Calculated properties

## Eu₂MnGe₂O₇ in P-42₁m, tetragonal
PBE+U results
max. atomic spin moment ms: 6.740 Bohr magnetons

## CrI3 in R-3
optB86b-vdW results
max. atomic spin moment ms: 3.088 Bohr magnetons
observed: ordered moment 3 μB (for Cr, 4 K, neutron powder diffraction)

## vanadium tin selenide VSnSe₄, two-dimensional (2D) nanosheet, uniaxial strain of +1% parallel to the shortest primitive vector
LDA results
remark: doubtful
max. atomic spin moment ms: 0.000 Bohr magnetons

## In2MnF4 in I4/mmm
LDA+U results
max. atomic spin moment ms: 4.192 Bohr magnetons